Relaxed structures from a DFT study of B on O's site in ZrSiO4 (I41/amd)

They can include metastable forms and reference structures, such as a clean host or a free molecule. Learned potentials proposed many of the starting structures, and made any amorphous part.

A periodic cell (BO63Si16Zr16, charge +2, atomic moments summing to 0.6 μB), relaxed in r2SCAN with forces of up to 0.15 eV/Å left:
96
Lattice="6.6226 -6.6226 5.988 6.6226 6.6226 5.988 -6.6226 -6.6226 5.988" pbc="T T T"
O 1.204 -1.637 2.594
O -1.192 -1.281 2.607
Si 0.07 -1.582 3.734
Zr 3.308 1.618 3.707
O 3.286 -2.916 4.146
O 3.324 -0.478 4.156
O -0.058 -2.857 4.709
O 0.037 -0.4 4.815
Zr 0.017 -4.975 5.224
Si 3.322 -1.703 5.225
O -2.084 -4.977 5.64
O 4.606 -4.903 5.573
O 2.115 1.632 5.643
O 4.552 1.61 5.637
O -4.536 -5.063 5.657
O 2.159 -5.106 5.721
O 2.1 -1.714 6.296
O 4.545 -1.743 6.299
Zr 6.686 4.797 6.621
Si -3.302 -5.002 6.719
Si 3.446 -4.977 6.685
Zr 6.644 -1.716 6.734
Zr 0.003 -1.649 6.721
Si 3.336 1.588 6.705
O -0.006 -6.189 7.127
O 6.637 -3.945 7.094
O 0.037 -3.749 7.124
O 6.642 0.369 7.154
O 6.606 2.808 7.164
O 3.957 -6.291 7.664
B 5.407 -6.621 7.839
O -3.283 -6.218 7.796
O 3.321 -3.863 7.836
O -3.309 -3.777 7.781
O 3.338 0.377 7.782
O 3.332 2.804 7.802
Zr 3.228 -8.432 8.204
Zr -3.285 -8.305 8.225
Si 0.025 -4.972 8.204
Zr 3.327 -1.702 8.211
Si 6.639 1.579 8.234
Si 6.495 -4.991 8.33
O -1.209 -8.302 8.638
O 1.223 -8.258 8.633
O -1.201 -1.66 8.643
O 5.425 -1.74 8.645
O 7.853 -1.695 8.623
O 1.241 -1.632 8.636
O 1.271 -5.056 9.25
O 7.815 -5.055 9.275
O -1.19 -4.973 9.284
O 5.413 1.611 9.292
O 7.852 1.623 9.319
O 5.382 -4.645 9.482
Si -0.001 -8.282 9.71
Si 0.025 -1.655 9.706
Si 6.649 -1.67 9.716
Zr 3.351 1.593 9.722
Zr 9.946 1.609 9.711
Zr 3.315 -4.925 9.837
O 3.352 -9.512 10.111
O 3.309 -7.071 10.082
O 9.903 -2.921 10.12
O 3.361 -0.46 10.125
O 3.265 -2.878 10.157
O 10.004 -0.481 10.166
O 0.062 -2.919 10.74
O 0.044 -9.513 10.765
O -0.006 -7.09 10.799
O 6.729 -2.843 10.836
O 0.012 -0.454 10.83
O 6.622 -0.43 10.768
Zr 0.042 -11.56 11.1
Si 3.326 -8.278 11.188
Zr -0.008 -5.033 11.197
Si 3.336 -1.655 11.214
Si 9.963 -1.722 11.21
Zr 6.646 -4.924 11.26
O 2.085 -4.982 11.66
O 4.524 -5.004 11.706
O 2.101 -8.313 12.256
O 4.54 -8.266 12.268
O 11.175 -1.873 12.285
O 4.551 -1.692 12.281
O 2.116 -1.634 12.28
O 8.757 -1.627 12.316
Zr 6.621 -1.64 12.684
Si 3.293 -4.998 12.753
O 6.653 -6.191 13.129
O 6.668 -3.735 13.14
O 3.28 -6.22 13.814
O 3.286 -3.768 13.803
Zr 3.326 -8.317 14.203
Si 6.652 -4.971 14.184
O 5.427 -4.979 15.241
O 7.874 -4.971 15.258

A periodic cell (BO63Si16Zr16, charge +1), relaxed in r2SCAN with forces of up to 0.19 eV/Å left:
96
Lattice="6.6226 -6.6226 5.988 6.6226 6.6226 5.988 -6.6226 -6.6226 5.988" pbc="T T T"
B 1.088 0.055 1.754
O -1.226 -1.578 2.648
O 1.167 -1.262 2.609
Si -0.054 -1.529 3.749
Zr 3.299 1.735 3.877
O 3.31 -0.404 4.127
O 3.265 -2.842 4.154
O 0.057 -2.806 4.742
O -0.014 -0.352 4.847
Si 3.304 -1.612 5.231
Zr -0.006 -4.93 5.257
O -4.567 -4.824 5.594
O 4.544 -5.016 5.697
O 2.096 -4.937 5.678
O 4.547 1.671 5.703
O -2.139 -5.066 5.762
O 2.108 1.652 5.769
O 4.529 -1.651 6.301
O 2.093 -1.6 6.312
Zr 6.602 4.885 6.636
Si -3.433 -4.95 6.729
Zr 0.004 -1.611 6.738
Si 3.313 -4.96 6.757
Zr 6.612 -1.705 6.77
Si 3.347 1.66 6.803
O 0.026 -6.152 7.166
O 6.639 -3.9 7.161
O -0.022 -3.715 7.155
O 6.619 0.394 7.196
O 6.659 2.837 7.194
O -3.974 -6.246 7.67
O 3.291 -6.17 7.838
O 3.319 -3.735 7.816
O 3.351 2.892 7.849
O -3.308 -3.819 7.871
O 3.364 0.44 7.864
Zr -3.263 -8.365 8.223
Si -0.014 -4.935 8.243
Zr 3.31 -1.654 8.246
Zr 3.3 -8.263 8.26
Si 6.625 1.619 8.263
Si 6.796 -4.961 8.407
O -1.233 -1.623 8.644
O 1.21 -8.275 8.684
O -1.232 -8.228 8.679
O 5.404 -1.655 8.662
O 7.834 -1.699 8.696
O 1.216 -1.645 8.655
O -1.266 -5.024 9.28
O 5.448 -4.98 9.339
O 1.204 -4.936 9.319
O 7.846 1.649 9.332
O 5.41 1.663 9.353
O 7.877 -4.526 9.571
Zr 3.339 -4.961 9.741
Si -0.016 -1.65 9.71
Si -0.004 -8.269 9.756
Si 6.604 -1.627 9.761
Zr 9.92 1.641 9.758
Zr 3.313 1.657 9.751
O 3.379 -2.877 10.145
O 3.351 -9.492 10.166
O 3.297 -7.054 10.183
O 10.006 -2.835 10.197
O 3.249 -0.442 10.203
O 9.897 -0.419 10.159
O -0.046 -2.9 10.749
O -0.039 -9.499 10.815
O 0.011 -7.066 10.838
O -0.016 -0.435 10.8
O 6.634 -0.381 10.805
O 6.503 -2.784 10.898
Zr -0.006 -11.592 11.191
Si 3.306 -8.283 11.245
Zr 0.019 -4.994 11.242
Si 3.31 -1.686 11.244
Zr 6.611 -4.872 11.31
Si 9.924 -1.611 11.253
O 2.086 -4.975 11.661
O 4.519 -4.948 11.681
O 2.088 -8.326 12.326
O 4.529 -8.288 12.311
O 2.112 -1.894 12.308
O 8.7 -1.651 12.314
O 11.134 -1.58 12.321
O 4.506 -1.563 12.356
Si 3.295 -4.987 12.738
Zr 6.627 -1.601 12.741
O 6.605 -6.159 13.174
O 6.59 -3.703 13.196
O 3.29 -6.205 13.807
O 3.309 -3.775 13.836
Zr 3.305 -8.285 14.235
Si 6.607 -4.943 14.24
O 5.386 -4.954 15.308
O 7.84 -4.955 15.285

A periodic cell (BO63Si16Zr16, atomic moments summing to 0.5 μB), relaxed in r2SCAN with forces of up to 0.31 eV/Å left:
96
Lattice="6.6226 -6.6226 5.988 6.6226 6.6226 5.988 -6.6226 -6.6226 5.988" pbc="T T T"
B 0.457 0.009 1.652
O 1.043 -1.168 2.522
O -1.317 -1.795 2.688
Si -0.106 -1.556 3.711
Zr 3.31 1.66 3.776
O 3.212 -2.868 4.135
O 3.277 -0.444 4.158
O 0.115 -2.818 4.717
O -0.098 -0.378 4.816
Zr 0.014 -4.947 5.218
Si 3.277 -1.664 5.232
O -4.501 -4.982 5.653
O -2.075 -4.961 5.668
O 2.109 -4.983 5.669
O 4.554 -5.024 5.68
O 2.1 1.608 5.724
O 4.543 1.641 5.674
O 4.51 -1.71 6.287
O 2.074 -1.634 6.314
Zr 6.53 4.786 6.584
Si -3.298 -4.977 6.742
Si 3.33 -4.995 6.746
Zr 6.596 -1.741 6.744
Zr -0.015 -1.642 6.706
Si 3.333 1.621 6.762
O 0 -6.18 7.143
O 0.007 -3.742 7.136
O 6.599 -3.856 7.159
O 6.605 0.348 7.174
O 6.683 2.774 7.161
O -3.313 -6.198 7.814
O 3.337 -6.208 7.825
O -3.313 -3.763 7.814
O 3.308 -3.767 7.805
O 3.362 0.402 7.831
O 3.304 2.846 7.823
Zr -3.309 -8.285 8.214
Zr 3.269 -8.307 8.239
Si 0.003 -4.964 8.219
Zr 3.3 -1.682 8.235
Si 6.632 1.569 8.239
Si 6.695 -4.942 8.382
O -1.245 -1.672 8.606
O 1.208 -1.667 8.63
O -1.254 -8.306 8.675
O 1.183 -8.296 8.667
O 5.386 -1.7 8.665
O 7.817 -1.711 8.68
O -1.219 -5.003 9.288
O 1.224 -5.002 9.29
O 5.413 1.642 9.309
O 7.851 1.593 9.311
O 5.409 -4.829 9.398
O 7.866 -4.669 9.497
Si -0.026 -8.342 9.746
Zr 3.333 -4.985 9.746
Si -0.028 -1.7 9.668
Si 6.594 -1.653 9.749
Zr 3.321 1.632 9.739
Zr 9.939 1.631 9.735
O 3.297 -2.898 10.146
O 9.897 -0.45 10.147
O 3.242 -9.528 10.161
O 3.296 -7.081 10.162
O 9.945 -2.88 10.157
O 3.29 -0.464 10.175
O -0.034 -2.958 10.694
O -0.012 -9.568 10.808
O -0.025 -7.12 10.812
O -0.054 -0.499 10.759
O 6.603 -0.407 10.79
O 6.561 -2.816 10.885
Si 3.277 -8.307 11.225
Zr 0.008 -5.052 11.209
Si 3.293 -1.695 11.233
Si 9.88 -1.664 11.22
Zr 0.041 -11.699 11.252
Zr 6.617 -4.904 11.301
O 2.081 -5.009 11.648
O 4.515 -4.962 11.691
O 2.068 -8.305 12.313
O 4.517 -8.324 12.268
O 2.091 -1.786 12.307
O 8.669 -1.661 12.297
O 11.087 -1.685 12.291
O 4.51 -1.65 12.318
Si 3.285 -4.985 12.739
Zr 6.599 -1.637 12.74
O 6.612 -6.197 13.168
O 6.62 -3.745 13.2
O 3.293 -6.212 13.8
O 3.274 -3.765 13.816
Zr 3.287 -8.301 14.213
Si 6.619 -4.988 14.249
O 5.391 -4.996 15.305
O 7.844 -5.025 15.31

A periodic cell (BO63Si16Zr16, charge +3), relaxed in r2SCAN with forces of up to 0.34 eV/Å left:
96
Lattice="6.6226 -6.6226 5.988 6.6226 6.6226 5.988 -6.6226 -6.6226 5.988" pbc="T T T"
O 1.17 -1.645 2.611
Zr 3.3 1.664 3.693
Si 0.072 -1.612 3.78
O 3.305 -2.892 4.167
O 3.299 -0.448 4.151
O -0.029 -2.876 4.754
O 0.086 -0.425 4.859
Zr 0.04 -4.978 5.23
Si 3.333 -1.669 5.229
O -4.498 -4.948 5.634
O -2.059 -4.938 5.647
O 2.101 1.647 5.639
O 4.532 1.625 5.623
O 4.603 -4.995 5.678
O 2.155 -5.085 5.751
O 2.124 -1.689 6.319
O 4.562 -1.669 6.292
Si -3.283 -4.938 6.715
Zr 6.661 -1.646 6.718
Si 3.326 1.573 6.686
Zr 6.67 4.98 6.675
Si 3.414 -5.008 6.762
Zr 0.045 -1.641 6.766
O -0.004 -6.185 7.148
O 6.626 -3.81 7.147
O 0.046 -3.738 7.14
O 6.649 0.473 7.137
O 6.575 2.934 7.191
O -3.312 -6.16 7.793
O -3.311 -3.712 7.771
O 3.327 0.399 7.784
O 3.349 2.794 7.765
O 3.61 -6.311 7.865
O 3.348 -3.818 7.865
Si 6.764 -5.195 8.029
Zr 3.144 -8.512 8.083
Zr -3.294 -8.263 8.245
Si -0.011 -4.956 8.209
Zr 3.35 -1.631 8.194
Si 6.649 1.674 8.235
O -1.215 -8.273 8.639
O 1.222 -8.211 8.639
O 5.426 -1.65 8.615
O 7.871 -1.652 8.604
O 5.356 -7.873 8.719
O -1.185 -1.621 8.659
O 1.258 -1.617 8.673
B 4.635 -6.617 8.974
O 5.355 -5.395 9.186
O 1.223 -4.991 9.292
O 7.798 -4.984 9.295
O -1.216 -4.932 9.288
O 5.425 1.653 9.3
O 7.874 1.667 9.313
Si -0.012 -8.234 9.718
Si 6.648 -1.667 9.683
Si 0.029 -1.614 9.735
Zr 3.355 1.646 9.734
Zr 9.969 1.648 9.727
Zr 3.16 -4.709 9.844
O 3.349 -9.414 10.067
O 3.631 -6.936 10.074
O 9.953 -2.885 10.113
O 3.345 -0.378 10.136
O 9.975 -0.441 10.136
O 3.325 -2.768 10.165
O 6.578 -2.905 10.735
O 0.043 -9.453 10.786
O -0.006 -7.019 10.782
O 0.047 -2.846 10.802
O 6.65 -0.456 10.777
O 0.016 -0.406 10.853
Zr 0.046 -11.52 11.169
Si 3.413 -8.232 11.179
Zr -0.045 -4.959 11.232
Zr 6.674 -4.951 11.242
Si 9.966 -1.675 11.18
Si 3.323 -1.545 11.24
O 4.53 -4.875 11.608
O 2.088 -4.902 11.673
O 2.148 -8.139 12.177
O 8.712 -1.703 12.242
O 4.594 -8.268 12.271
O 11.156 -1.708 12.302
O 2.096 -1.583 12.291
O 4.53 -1.606 12.302
Si 3.343 -4.922 12.733
Zr 6.578 -1.637 12.672
O 6.636 -6.153 13.139
O 6.669 -3.713 13.126
O 3.366 -6.157 13.778
O 3.323 -3.709 13.798
Zr 3.347 -8.254 14.189
Si 6.651 -4.931 14.206
O 5.436 -4.922 15.282
O 7.886 -4.922 15.263

A periodic cell (BO63Si16Zr16, charge +5), relaxed in r2SCAN with forces of up to 0.32 eV/Å left:
96
Lattice="6.6226 -6.6226 5.988 6.6226 6.6226 5.988 -6.6226 -6.6226 5.988" pbc="T T T"
O 1.172 -1.658 2.583
Zr 3.327 1.627 3.686
Si 0.086 -1.625 3.764
O 3.28 -0.467 4.147
O 3.284 -2.912 4.168
O -0.042 -2.908 4.712
O 0.075 -0.479 4.898
Zr 0.029 -4.976 5.226
Si 3.316 -1.685 5.226
O -2.081 -4.93 5.643
O 4.534 1.609 5.62
O 2.094 1.662 5.646
O -4.551 -4.987 5.664
O 4.643 -5.002 5.691
O 2.165 -5.092 5.752
O 2.107 -1.699 6.324
O 4.556 -1.674 6.269
Si -3.307 -4.959 6.721
Zr 6.658 -1.559 6.657
Si 3.329 1.579 6.689
Zr 6.687 4.822 6.668
Si 3.431 -4.995 6.757
Zr 0.042 -1.674 6.803
O 0.048 -3.733 7.123
O 6.672 0.482 7.1
O -0.01 -6.157 7.151
O 6.592 -3.812 7.194
O 6.553 2.891 7.214
O 3.648 -6.3 7.849
O -3.253 -6.192 7.78
O -3.358 -3.73 7.777
O 3.285 0.409 7.79
O 3.387 2.793 7.775
O 3.371 -3.81 7.868
Zr 3.176 -8.513 8.086
Zr -3.298 -8.281 8.249
Si -0.008 -4.926 8.213
Zr 3.327 -1.616 8.182
Si 6.648 1.621 8.249
O 7.868 -1.596 8.537
O 5.409 -1.481 8.531
O -1.204 -8.269 8.662
O 1.237 -8.19 8.659
O 5.429 -7.794 8.662
Si 6.631 -4.344 8.683
O -1.185 -1.613 8.692
O 1.25 -1.592 8.702
B 4.666 -6.581 8.936
O 5.335 -5.329 9.216
O 7.831 -5.208 9.264
O 1.222 -4.982 9.287
O -1.21 -4.907 9.288
O 5.433 1.567 9.316
O 7.86 1.6 9.334
Si 6.623 -1.634 9.571
Si 0.003 -8.217 9.728
Zr 3.355 1.639 9.736
Zr 9.963 1.629 9.73
Si 0.027 -1.571 9.77
Zr 3.146 -4.708 9.862
O 3.682 -6.935 10.05
O 6.488 -3.26 9.996
O 3.389 -9.413 10.056
O 9.9 -2.906 10.102
O 3.369 -2.766 10.148
O 9.969 -0.459 10.148
O 3.344 -0.376 10.155
O 0.054 -9.427 10.801
O -0.008 -6.995 10.771
O 0.063 -2.849 10.803
O 6.648 -0.664 10.843
O 0.01 -0.391 10.931
Zr 0.045 -11.46 11.114
Si 3.441 -8.226 11.168
Zr -0.047 -4.958 11.214
Si 9.946 -1.703 11.181
Si 3.35 -1.558 11.244
Zr 6.678 -5.114 11.355
O 4.538 -4.891 11.632
O 2.087 -4.893 11.678
O 2.159 -8.123 12.141
O 4.606 -8.274 12.284
O 8.692 -1.753 12.256
O 4.57 -1.675 12.298
O 11.151 -1.749 12.299
O 2.112 -1.612 12.29
Si 3.339 -4.932 12.746
Zr 6.588 -1.562 12.8
O 6.66 -3.695 13.049
O 6.645 -6.153 13.19
O 3.37 -6.166 13.792
O 3.304 -3.724 13.815
Zr 3.362 -8.26 14.182
Si 6.649 -4.875 14.194
O 5.444 -4.867 15.277
O 7.877 -4.843 15.257

A periodic cell (BO167Si42Zr42, charge -3), relaxed in r2SCAN:
252
Lattice="-13.2452 0 5.988 -6.6226 -13.2452 0 3.3113 3.3113 14.9701" pbc="T T T"
O -4.512 -8.257 0.331
Si -3.314 -4.979 0.744
B -6.628 -12.932 1.286
O -6.624 -10.177 1.328
O -9.921 -12.807 1.829
O -3.295 -6.196 1.82
O -3.346 -3.772 1.825
Si -6.622 -4.961 2.241
Zr -3.264 -1.665 2.223
Si -6.628 -11.492 2.319
O -7.86 -8.199 2.714
O -5.383 -8.196 2.716
O -1.285 -1.863 2.732
O -5.388 -1.652 2.658
O -12.024 -11.588 3.312
O -7.843 -4.96 3.312
O -5.407 -4.972 3.319
O -7.853 -11.362 3.456
O -5.401 -11.363 3.453
Zr -9.937 -4.974 3.732
Zr -3.312 -4.963 3.739
Si -6.601 -1.655 3.733
Zr -9.904 -11.588 3.754
Si -6.622 -8.233 3.758
O -9.901 -2.89 4.136
O -9.964 -9.49 4.177
O -9.948 -7.054 4.177
O -3.293 -7.046 4.183
O -3.366 -2.896 4.188
O -3.293 -0.439 4.17
O -13.242 -9.508 4.806
O -13.242 -7.076 4.818
O -6.625 -7.016 4.838
O -6.604 -2.874 4.807
O -6.601 -0.438 4.808
O 0 -0.419 4.78
O -6.62 -9.42 4.872
Zr -13.251 -11.597 5.23
Zr -6.628 -11.549 5.248
Si -9.944 -8.275 5.245
Zr -13.244 -4.981 5.246
Zr -6.619 -4.954 5.242
Si -9.904 -1.678 5.221
Si -3.317 -1.661 5.234
O -17.702 -11.515 5.602
O -15.3 -11.609 5.698
O -11.164 -11.594 5.67
O -8.727 -11.602 5.711
O -11.14 -4.983 5.655
O -8.705 -4.969 5.664
O -4.532 -4.979 5.673
O -2.09 -4.96 5.67
O -15.329 -8.289 6.305
O -11.158 -8.284 6.323
O -8.725 -8.271 6.319
O -4.52 -8.266 6.324
O -11.094 -1.752 6.297
O -8.673 -1.655 6.281
O -2.1 -1.663 6.311
O -4.531 -1.647 6.318
Si -16.558 -11.589 6.737
Zr -13.251 -8.299 6.737
Zr -6.622 -8.263 6.74
Si -9.927 -4.976 6.733
Si -3.31 -4.971 6.74
Zr -13.243 -1.655 6.659
Zr -6.623 -1.651 6.738
Si -9.957 -11.598 6.751
O -13.246 -3.846 7.12
O -13.237 -10.377 7.166
O -6.636 -10.362 7.173
O -13.243 -6.256 7.193
O -6.621 -6.178 7.173
O -6.614 -3.743 7.166
O -6.609 0.427 7.171
O -0.009 0.428 7.158
O -16.555 -10.367 7.815
O -9.954 -10.376 7.823
O -9.937 -6.198 7.804
O -3.305 -6.189 7.813
O -9.895 -3.772 7.817
O -3.316 -3.752 7.812
O -9.944 0.44 7.818
O -3.34 0.43 7.825
Si -13.253 -11.595 8.236
Zr -16.567 -8.283 8.242
Zr -9.939 -8.282 8.236
Zr -3.307 -8.285 8.249
Si -13.244 -5.004 8.23
Si -6.618 -4.96 8.24
Zr -9.977 -1.663 8.212
Zr -3.313 -1.665 8.23
Si -0.01 1.647 8.224
O -1.227 -1.662 8.646
O -14.468 -8.294 8.664
O -12.023 -8.297 8.673
O -7.849 -8.275 8.652
O -5.408 -8.279 8.659
O -11.958 -1.859 8.718
O -7.848 -1.66 8.651
O -5.403 -1.666 8.666
O -14.468 -11.586 9.309
O -12.032 -11.592 9.311
O -14.461 -4.982 9.314
O -12.025 -4.987 9.311
O -7.836 -4.969 9.31
O -5.397 -4.963 9.309
O -1.23 1.638 9.296
O 1.217 1.647 9.281
Zr -16.6 -11.584 9.739
Si -13.25 -8.278 9.735
Si -6.63 -8.284 9.728
Zr -9.932 -4.962 9.726
Zr -3.308 -4.991 9.745
Si -6.635 -1.663 9.725
Si -0.004 -1.667 9.711
Si -13.244 -1.637 9.672
Zr -3.317 1.649 9.734
O -3.31 -7.077 10.144
O -16.532 -9.488 10.171
O -9.926 -9.503 10.16
O -9.927 -7.063 10.153
O -9.88 -2.895 10.176
O -3.31 -2.887 10.156
O -9.951 -0.437 10.156
O -3.312 -0.445 10.152
O -13.247 -9.497 10.809
O -6.657 -9.519 10.774
O -13.248 -7.057 10.805
O -6.644 -7.056 10.786
O -6.627 -2.879 10.802
O -13.242 -2.848 10.823
O -6.628 -0.441 10.796
O -0.001 -0.448 10.781
Zr -13.255 -11.59 11.217
Si -16.547 -8.269 11.238
Si -9.922 -8.28 11.229
Si -3.309 -8.303 11.239
Zr -6.619 -4.978 11.232
Zr -13.247 -4.936 11.218
Si -9.928 -1.658 11.22
Si -3.311 -1.665 11.224
Zr 0.001 1.649 11.21
O -11.155 -4.97 11.65
O -8.715 -4.981 11.649
O -4.536 1.648 11.646
O -2.102 1.647 11.643
O -17.772 -11.606 11.693
O -15.329 -11.597 11.656
O -4.527 -4.991 11.653
O -2.094 -4.992 11.65
O -4.588 -8.313 12.206
O -15.328 -8.273 12.312
O -11.152 -8.278 12.288
O -8.711 -8.28 12.306
O -11.143 -1.66 12.298
O -4.536 -1.651 12.287
O -2.089 -1.654 12.289
O -8.709 -1.644 12.299
Zr -13.239 -8.272 12.723
Zr -6.584 -8.279 12.725
Si -9.934 -4.975 12.718
Si -3.31 -5.002 12.744
Zr -6.622 -1.658 12.717
Zr 0.003 -1.665 12.709
Zr -13.246 -1.649 12.682
Si -9.919 1.646 12.731
Si -3.317 1.648 12.72
O -13.232 -10.371 13.141
O -6.624 -10.392 13.129
O -13.243 -6.181 13.144
O -6.651 -6.17 13.132
O -13.247 -3.742 13.15
O -6.623 -3.743 13.147
O -6.615 0.433 13.137
O -0.029 0.42 13.115
O -3.312 -3.719 13.749
O -16.539 -10.374 13.792
O -9.949 -10.374 13.785
O -9.941 -6.192 13.793
O -3.308 -6.17 13.845
O -9.929 -3.753 13.784
O -9.911 0.427 13.803
O -3.318 0.427 13.786
Zr -9.922 -8.286 14.219
Si -13.245 -4.964 14.218
Si -6.63 -4.966 14.22
Zr -9.936 -1.665 14.216
Zr -3.308 -1.666 14.216
Si -0.024 1.632 14.202
Si -6.61 1.653 14.209
Zr -3.309 -8.464 14.455
O -14.455 -8.279 14.644
O -12.02 -8.275 14.629
O -5.475 -8.203 14.582
O -12.026 -1.667 14.633
O -7.841 -1.668 14.638
O -5.404 -1.656 14.635
O -1.221 -1.662 14.639
O -7.876 -8.297 14.68
O -14.466 -4.972 15.289
O -12.024 -4.963 15.286
O -7.855 -4.971 15.285
O -5.423 -4.947 15.3
O -5.394 1.642 15.282
O 1.166 1.556 15.276
O -7.832 1.651 15.27
O -1.255 1.658 15.259
Si -13.231 -8.282 15.713
Si -6.618 -8.279 15.72
Zr -9.934 -4.979 15.714
Zr -3.31 -4.97 15.7
Si -6.621 -1.664 15.71
Zr -9.929 1.648 15.699
Zr -3.303 1.656 15.72
O -16.554 -9.512 16.117
O -9.952 -9.5 16.143
O -9.948 -7.061 16.145
O -9.933 -2.894 16.12
O -3.312 -2.854 16.128
O -9.934 -0.463 16.133
O -3.31 -0.426 16.144
O -13.207 -9.516 16.761
O -13.215 -7.054 16.77
O -6.624 -7.055 16.794
O -13.259 -2.887 16.772
O -6.62 -2.88 16.784
O -6.62 -0.442 16.774
Si -9.938 -8.282 17.22
Zr -13.247 -4.977 17.215
Zr -6.609 -4.975 17.22
Si -9.934 -1.683 17.206
Zr -6.614 1.654 17.2
O -11.149 -4.964 17.634
O -8.713 -4.968 17.633
O -11.157 1.61 17.575
O -8.705 1.609 17.574
O -4.517 1.651 17.638
O -15.274 -8.312 18.192
O -11.155 -8.284 18.293
O -11.167 -1.717 18.257
O -8.703 -1.712 18.261
Si -9.93 1.584 18.645
Zr -13.278 -8.279 18.713
Si -9.93 -4.974 18.708
O -13.215 -6.172 19.118
O -13.253 -3.75 19.13
O -6.617 2.855 19.119
O -9.934 0.313 19.63
O -9.929 2.808 19.664
Si -13.24 -4.969 20.207
O -12.037 -1.68 20.619
